Computed values

## Nb3Sb in Pm-3n, Ge substituting for Sb, 1 in 8
PBEsol results
density of states within about 0.4 eV of the Fermi level: 0.817 states/eV per atom

## ordered Ba0.5Sr0.5Al4 in C2/m, In incorporated on the Al sublattice (site 3 of 3), 1 in every 24 substituted
PBE+D3(BJ) results
remark: doubtful: it includes the strain energy of another functional's geometry
substitution energy: 0.00 eV

## ScCu2InO4 in P-3m1
PBE0 results
theoretical widest gap near the Fermi level: 2.996 eV
theoretical gap between filled and empty levels: 2.996 eV

## (11-20) In2AlSb3 surface in P3m1, 9.1 Å thin film
PBEsol results
surface energy: 0.46 J/m²

## InGaNAs in R3m
PBE results
volume: 19.7 Å³ per atom

## NaLiNb2O6 in R3, neutral Na-on-Li antisite, 40-atom cell, from the pure elements
PBEsol results
formation energy: 0.38 eV

## (11-20) ordered Ge0.5SiSn0.5C surface in P3m1, 3.5 Å thin film
PBEsol results
mean distance to the nearest neighbour: 1.937 Å
distance between the film's outermost nuclei: 2.938 Å
shortest distance between two atoms: 1.772 Å

## ordered Cd0.5Hg0.5S0.5Se0.5 in R3m
PBE results
volume: 28.4 Å³ per atom

## (001) MgGeO3 surface in C2/m, 22.9 Å thin film
PBE results
electron affinity: 4.81 eV

## NiAs-type NiBi, Sb incorporated on the Bi sublattice, 25% Sb substitution
revTPSS results
density of states within about 0.4 eV of the Fermi level: 0.609 states/eV per atom

## (010) AgAl3 surface in R-3m, 4.3 Å thin film
r2SCAN results
density of states within about 0.2 eV of the Fermi level: 0.374 states/eV per atom

## GeSc2Se2Te2 in Imm2, (100) surface, 5.7 Å film
PET-OMAD-S (machine-learned potential) results
surface energy: 0.19 J/m²

## (11-20) ordered SnS0.5Se0.5 surface in R-3m, 8.3 Å thin film
PBEsol results
ionization potential: 4.55 eV

## BaFe2Al9 in P6/mmm, Au incorporated on the Fe sublattice, 16.7% Au substitution
LDA results
density of states within about 0.4 eV of the Fermi level: 0.438 states/eV per atom

## (110) B2 CoAl surface, 4.0 Å thin film
PBE results
work function: 4.72 eV

## (100) IrNiGe2 surface in Pmn2_1, 5.4 Å thin film
PBE results
surface energy: 1.51 J/m²

## VCoSi in Pnma, (010) surface, 7.0 Å film
LDA results
density of states within about 0.2 eV of the Fermi level: 1.281 states/eV per atom

## Fe4AsP in P4mm, Zn substituting for As, 12.5% Zn
PBE results
remark: not the ground state
lattice constant a: 3.512 Å
lattice constant c: 5.852 Å
mean distance from the doped site to its 9 nearest neighbours: 2.481 Å
change in volume per atom: -1.428 %

## NiCu5 in C2/m, (010) surface, 5.4 Å film
PBEsol results
remark: doubtful: it includes the strain energy of another functional's geometry
surface energy: 1.95 J/m²

## TiTaGe2 in Amm2
LDA results
transverse speed of sound in a polycrystal: 2.208 km/s
elastic Debye temperature: 295.6 K

## (100) TiAsTe surface in Immm, 3.5 Å thin film
PBEsol results
mean distance to the nearest neighbour: 2.529 Å
distance between the film's outermost nuclei: 2.769 Å
shortest distance between two atoms: 2.465 Å

## In2AlPAs2 in P3m1, (11-20) surface, 6.3 Å film
revPBE results
electron affinity: 4.48 eV

## ordered ScGa0.5Al0.5O3 in R3
PBE results
remark: doubtful
hole mass (harmonic mean over directions): 1.321 m_e

## α-SnSe in Pnma, isolated sheet, 3 layers thick
rev-vdW-DF2 results
ionization potential: 4.55 eV
lab value: SnSe (orthorhombic (GeS-type, Pnma)): ionisation energy 4.92 eV ((100) face, XPS secondary cut-off)

## ordered MgS0.25Te0.75 in P3m1, Se incorporated on the Te sublattice (site 3 of 3), 1 in every 12 substituted
HSE06@PBE results
remark: doubtful
theoretical widest gap near the Fermi level: 2.558 eV

## Co2NiSi6 in C2/m, Cu incorporated on the Ni sublattice, 1 in every 4 substituted
r2SCAN results
density of states within about 0.4 eV of the Fermi level: 0.198 states/eV per atom

## HfPt2S5Te in Cm
PET-OMAD-S (machine-learned potential) results
remark: doubtful: it includes the strain energy of another functional's geometry
formation energy: -0.69 eV per atom

## 2H-WS2 in P63/mmc, sheet, 2 layers
r²SCAN+rVV10 results
ionization potential: 5.56 eV
lab value: WS2 (R3m): ionisation energy 5.74 eV (film, 1 layer)

## alpha-Li3BN2, Zn incorporated on the B sublattice, 1 in every 4 substituted
r2SCAN results
net spin moment of the cell: 1 μB
largest spin moment on one atom: 0.281 μB

## ordered NbW0.5Mo1.5 in Cmm2
PBEsol results
volume: 16.0 Å³ per atom

## BiSbSeTe2 in P2/m
PET-OMat-S+D3(BJ) (machine-learned potential) results
lowest optical phonon at the zone centre (negative if imaginary): 43.78 cm⁻¹

## (001) Ta2C surface in Fd-3m, 6.6 Å thin film
PBE results
surface energy: 2.32 J/m²